[GGA-PBEsol] Ag2Zn5Al [I4/mmm], started as I4mm: calculated bandgap = 0.00 eV
[r²SCAN+D3(BJ)] AgH4WNS4 [I-4]: electron effective mass m* = 1.95 m_0
[HSE06+D3] Sn2HfSSe5 [P3m1], +1.5% uniaxial strain along [1-100]: calculated bandgap = 1.32 eV
[HSE12] Mg2BeTe2Se [Cm]: calculated bandgap = 2.69 eV
[HSE] Au2AgCo2Zn2 [C2/m] (remark: doubtful: it relaxed to a cell whose proportions differ from the given one's by over 8%): average volume per atom = 15.3 Å3/atom
[r²SCAN+rVV10] MoNbTe4 [Amm2], +0.8% uniaxial strain along [100]: density of states within about 0.2 eV of the Fermi energy = 0.527 states/eV per atom, E_strained − E_unstrained = 0.517 meV/atom, axial stress under uniaxial loading (tensile positive) = 0.823 GPa
[r²SCAN+rVV10] MnLaSbO6 [P312], -2% biaxial strain in the (0001) plane: average volume per atom = 12.8 Å3/atom
[LAK] RhIr3CaSr [R-3m]: density of states within about 0.4 eV of the Fermi energy = 0.858 states/eV per atom
[HISS] A15 SnNb3, +2.4% uniaxial strain along [001], other dimensions held: calculated bandgap = 0.00 eV; vs experimental value: unstrained SnNb3 (A15, Pm-3n): band gap 0 eV (a metal, no gap)
[rSCAN] Ti3VN4 [Cmmm], -0.75% biaxial strain in the (001) plane: density of states within about 0.2 eV of the Fermi energy = 0.468 states/eV per atom
[r²SCAN] Ba7Sb3N2 [I4/mmm]: average volume per atom = 35.4 Å3/atom
[PBEsol+D3(BJ)] C22H24S2 [P-1], at 2 GPa: electron effective mass m* = 4.20 m_0
[r²SCAN] MnBr2 [P4/nbm]: hole conductivity effective mass (directional harmonic mean) = 1.622 m_0, maximum local spin moment = 4.556 μ_B; vs experimental value: MnBr2 (CdI2 type, P-3m1): ordered moment 5 μB (for Mn)
[WC] Pd3Mg [Pmmn], at 12 GPa: density of states within about 0.2 eV of the Fermi energy = 0.672 states/eV per atom
[r²SCANh] open-framework Si (Si24), -0.8% uniaxial strain along [001]: calculated lowest direct bandgap = 1.204 eV; vs experimental value: unstrained Si (Cmcm): smallest direct gap 1.39 eV (powder, optical absorption edge)
[r²SCAN] Ti3Si [Cmcm]: density = 4.620 g/cc, average nearest-neighbor distance = 2.696 Å, a-axis lattice constant = 5.417 Å, lattice constant b = 10.17 Å, cell length c = 4.480 Å, mean Si-site bond distance (CN = 12) = 2.786 Å
[HSE] Rb4CuAu3O8 [Cm], at 1 GPa: a-axis lattice constant = 9.230 Å, lattice constant b = 11.72 Å, cell length c = 6.539 Å, density = 5.644 g/cc, average nearest-neighbor distance = 2.138 Å, minimum first-shell coordination distance d_min of Rb = 2.769 Å
[HSE] Ba2CaMgCd2P2As2 [Cm]: ΔH_f = -0.95 eV atom⁻¹
[r²SCAN] RuSb4 [C2221]: electron effective mass m* = 0.34 m_0
[HSE] ordered Mg0.2Hg0.8S [P3m1], P3m1 order with 20% unlike pairs: average volume per atom = 25.4 Å3/atom
[mBEEF] In2PdPt3 [P4/mmm]: density of states within about 0.2 eV of the Fermi energy = 0.509 states/eV per atom
[r²SCAN+D3(BJ)] 1T-Nb2CS2, at 0.5 GPa: a-axis lattice constant = 3.268 Å, cell length c = 8.523 Å, density = 5.517 g/cc, average nearest-neighbor distance = 2.332 Å, minimum first-shell coordination distance d_min of C = 2.230 Å, distance from C to its farthest first-shell neighbor = 2.230 Å; vs experimental value: Nb2CS2 (P-3m1) at ambient pressure: a = 3.269, c = 8.547 Å (diffraction)
[HSE06+D3(BJ)] TiLi2Br6 [P-31m], on the lattice of Li2HfBr6 (remark: doubtful): electron effective mass m* = 3.29 m_0
[BEEF-vdW] BiSb2Te4 [R-3m]: average volume per atom = 35.2 Å3/atom